First-principles data

D022 titanium trialuminide by PBEsol => θ_D from the mean sound velocity 681.5 K [experimental value: Debye temperature 681 K (single crystal, 295 K, from elastic constants, ultrasonic velocities)]